DFT results

crystal & space group & expt. & functional & volume [Å³ per atom] \\
\hline
Mn$_6$BSiGe & P$\bar{6}$ & - & r²SCAN & 12 \\
Pt$_3$Pd & P6$_3$/mmc & - & GGA-PBEsol & 15 \\
ordered Cd$_{0.4}$Hg$_{0.4}$Zn$_{0.2}$S & Cm & - & HSE & 24 \\
ordered Ba$_{0.5}$Sr$_{0.5}$MgIn$_3$ & C222 & - & MS0 & 29 \\
MgZr2In & P4/mmm & - & PET-OMat-S (machine-learned potential) & 22 \\
Ni$_3$AuSb$_8$ & R$\bar{3}$ & - & GGA-PBEsol & 21 \\
Ag$_4$Al$_7$ & C2/m & - & r²SCAN & 16 \\
FeSN & Pmn2$_1$ & - & r²SCAN & 10 \\
NbCoSi & R$\bar{3}$m & - & r²SCAN & 15 \\
Li$_2$ZnSi & P6$_3$/mmc & Li2ZnSi (P-3m1): volume = 16.06 Å³/atom (diffraction) & LDA & 15 \\
ordered Cd$_{0.75}$Zn$_{0.25}$Te & I$\bar{4}$2m & - & Stillinger-Weber (force field) & 33 \\
Mg$_6$Sc$_6$ZrTi$_2$ & Fmmm & - & r²SCAN & 23 \\